{"compound": "triclinic copper(II) tungstate", "method": "MS2", "lattice constant a [Å]": 4.733, "lattice constant b [Å]": 4.871, "lattice constant c [Å]": 5.894, "cell angle α [degrees]": 87.71, "cell angle β [degrees]": 81.86, "cell angle γ [degrees]": 86.85, "experiment": "a = 4.71, b = 5.845, c = 4.888 Å (on the paper's own axes)"}
{"compound": "orthorhombic lanthanum gallate", "space_group": "Pnma", "method": "revTPSS", "lattice constant a [Å]": 5.514, "lattice constant b [Å]": 7.800, "lattice constant c [Å]": 5.539, "experiment": "a = 5.492 Å (295 K, diffraction, on the paper's own axes)"}
{"compound": "TbInO3", "space_group": "P63cm", "method": "revPBE+D3", "lattice constant a [Å]": 6.339, "lattice constant c [Å]": 12.348, "experiment": "a = 6.309, c = 12.307 Å (273 K, diffraction)"}
{"compound": "vanadium(III) oxide chloride", "space_group": "Pmmn", "method": "PBE+D3", "lattice constant a [Å]": 3.198, "lattice constant b [Å]": 3.863, "lattice constant c [Å]": 7.476, "experiment": "a = 3.295 Å (powder X-ray Rietveld refinement, on the paper's own axes)"}